First-principles data

crystal	symmetry	system	theory	remark	result	observed
Mo2SnS6	P-3m1	on the lattice of Hf2SnS6	HSE	-	largest on-site spin moment 1.797 Bohr magnetons	-
Cs<sub>2</sub>KMoBrF<sub>5</sub>	I4mm, no. 107	(001) biaxial strain, ε = +3%	M08-HX	-	largest on-site spin moment 2.609 Bohr magnetons	-
double perovskite LiLa<sub>2</sub>RuO<sub>6</sub>	-	-	r²SCAN	not the ground state; doubtful: differences from other cells or methods may come from unequal k-meshes, smearings or other settings	largest on-site spin moment 1.744 Bohr magnetons	ordered moment = 2.2 μB (powder, for Ru, neutron diffraction)
CoRhIn<sub>2</sub>O<sub>8</sub>	P-1, no. 2	-	HISS	-	largest on-site spin moment 0.999 Bohr magnetons; mixing enthalpy with respect to P21/c RhInO<sub>4</sub> and P21/c CoInO<sub>4</sub> -20.33 meV per atom	-
Fr<sub>2</sub>MoCuI<sub>6</sub>	Fm-3m, no. 225	-	r2SCAN+rVV10	not the ground state	largest on-site spin moment 2.573 Bohr magnetons	-
NaCeSe2	R-3m	-	LDA	-	largest on-site spin moment 0.850 Bohr magnetons	-
CoSi<sub>2</sub>N<sub>2</sub>S<sub>2</sub>	C2/m, no. 12	at 2 GPa	HSEsol	-	largest on-site spin moment 1.043 Bohr magnetons	-
CdLa<sub>2</sub>VO<sub>6</sub>	R-3, no. 148	-	r2SCAN+D3(BJ)	-	largest on-site spin moment 0.827 Bohr magnetons	-
CoC<sub>2</sub>N<sub>2</sub>SeS	Cm, no. 8	-	vdW-DF2	-	largest on-site spin moment 0.849 Bohr magnetons	-
LaFeF6	Fm-3m	-1.6% biaxial strain in the (110) plane	CAM-B3LYP	-	largest on-site spin moment 4.271 Bohr magnetons; E(ε) − E(0) 4.012 meV per atom; avg. in-plane stress (+ = tension) -2.110 GPa	-
RuAuBi2O6	R3	-	HSEsol	-	largest on-site spin moment 1.656 Bohr magnetons	-
chalcopyrite AgFeSe2	I-42d	-	BEEF-vdW	-	largest on-site spin moment 3.205 Bohr magnetons	-
Ca2VO3	Immm	-1.6% uniaxial strain along [010]	vdW-DF-cx	-	largest on-site spin moment 2.471 Bohr magnetons	-
SmYO<sub>2</sub>Br<sub>2</sub>	Imma, no. 74	(001) biaxial strain, ε = +1%	M05-2X	-	largest on-site spin moment 4.938 Bohr magnetons	-
K2NiF4-type Rb<sub>2</sub>MnF<sub>4</sub>	-	-	rMS-RPBEl	not the ground state	largest on-site spin moment 4.635 Bohr magnetons	-
Au<sub>2</sub>MnGeS<sub>4</sub>	I-4, no. 82	constrained to the Ag<sub>2</sub>MnGeS<sub>4</sub> lattice	r2SCAN+rVV10	-	largest on-site spin moment 4.291 Bohr magnetons	-
NaPVO4	I-4	-	r2SCAN+D3(BJ)	-	largest on-site spin moment 2.294 Bohr magnetons	-
NaDyS2	R-3m	-	LDA+U	-	largest on-site spin moment 4.945 Bohr magnetons	-
BaSrLaRuO<sub>6</sub>	R3, no. 146	-	PBEsol+SOC	not the ground state	largest on-site spin moment 1.942 Bohr magnetons; maximum on-site orbital magnetic moment (absolute value) 0.030 Bohr magnetons	-
Ag<sub>2</sub>FeSnS<sub>4</sub>	Fmm2, no. 42	-	r²SCAN	-	largest on-site spin moment 3.362 Bohr magnetons	-
Cu<sub>2</sub>MnZrSe<sub>4</sub>	Fmm2, no. 42	-	HISS	-	largest on-site spin moment 4.591 Bohr magnetons	-
MgMn<sub>2</sub>Se<sub>2</sub>Te	Imm2, no. 44	-	PBEsol+SOC	not the ground state	largest on-site spin moment 4.341 Bohr magnetons; maximum on-site orbital magnetic moment (absolute value) 0.014 Bohr magnetons	-
CdMn2SnO6	R3	-	LDA	-	largest on-site spin moment 4.128 Bohr magnetons	-
Cu2SnSiO6	Pmm2	+2.25% shear strain between [100] and [010]	PBEsol+U	not the ground state; doubtful: it relaxed to a cell whose proportions differ from the given one's by over 8%	largest on-site spin moment 0.753 Bohr magnetons; E(ε) − E(0) 0.464 meV per atom; stress in shear 0.569 GPa	-